Computed values

Crystal, Space group, Case, expt., Functional, Remark, Average volume per atom [Å³ per atom]
graphite (C), #194, started as P63/mmc, volume = 8.82 Å³/atom (diffraction), GFN1-xTB (tight binding), -, 8.6
TaZrS4, #8, -, -, rVV10, -, 21.4
Al3InN4, #156, -, -, hybrid DFT (HSE06), -, 11.6
BaTeSe2, #99, -2% biaxial strain in the (001) plane, -, BEEF-vdW, -, 31.7
InHg2KSe4, #23, -, -, vdW-DF3-opt2, -, 30.4
SiBr4, I-42m, at 2 GPa, "SiBr4 (P21/c) at ambient pressure: volume = 33.91 Å³/atom (147 K, diffraction)", HSE06+D3, -, 29.9
ZnPt2La2, #12, -, -, optPBE-vdW, -, 23.4
Sc4As3S, #65, -1% biaxial strain in the (001) plane, -, hybrid DFT (HSE06), -, 19.4
Ba2ZrTiO6, Fm-3m, +0.75% uniaxial strain along [111], -, optB88-vdW, -, 14.1
Bi2Au3KRb2, #166, at 1 GPa, -, DFT (r2SCAN), -, 32.2
GeSiC2, #160, at 10 GPa, -, GFN1-xTB (tight binding), -, 11.6
LiF3, #166, -, -, DFT (r2SCAN), doubtful: two programs disagree under PBEsol, 10.3
AlInP2, #25, -, -, PET-MAD-S 1.6 (machine-learned potential), -, 23.0
HfTeHBr, #8, -, -, MACE-MPA-0+D3(BJ) (machine-learned potential), -, 20.1
GaSc3O, #47, -, -, r2SCAN-L, -, 16.8
SnLu3C, #221, -, -, PET-OMat-S (machine-learned potential), -, 21.5
Ag2Y3La, #123, -, -, DFT (PBEsol), -, 26.3
ZnNiPdCa2, #44, -, -, vdW-DF3-opt1, -, 19.5
L12 Ru3Nb, -, -1.6% biaxial strain in the (111) plane, -, rMS-RPBEl, -, 14.2
InLiS2, #115, -, InLiS2 (Pna21): volume = 22.43 Å³/atom (diffraction), hybrid DFT (HSE06), -, 22.7
YHSe2, #31, -, -, optB88-vdW, -, 24.3
Y3GaN, Pm-3m, -, -, vdW-DF2, -, 22.5
Be4CsP3, #123, -1% uniaxial strain along [100], -, DFT (r2SCAN), -, 17.0
PbO2, #58, at 3 GPa, PbO2 (P42/mnm) at ambient pressure: volume = 13.87 Å³/atom (diffraction), hybrid DFT (HSE06), -, 13.6
SnCdAsSb, #160, +4.5% uniaxial strain along [0001], -, DFT (r2SCAN), -, 32.7
L12 Ir3Ta, -, at 4 GPa, Ir3Ta (Pm-3m) at ambient pressure: volume = 14.70 Å³/atom (diffraction), hybrid DFT (HSE06), -, 14.5
Pd3Cs2Se4, #69, -, -, DFT (r2SCAN), -, 29.6
Sc3Sb2, #166, -, -, r2SCAN+rVV10, -, 25.5
AgSO3, #11, -, -, hybrid DFT (HSE06), -, 12.6
GaMo2C MAX phase, #194, -1% biaxial strain in the (0001) plane, -, MACE-MPA-0 (machine-learned potential), -, 13.1
GaAlCu2Te4, #82, -, -, DFT (r2SCAN), -, 27.4
cubic Al3Zr, -, -, Al3Zr (I4/mmm): volume = 17.34 Å³/atom (diffraction), PET-OMAD-S (machine-learned potential), -, 16.9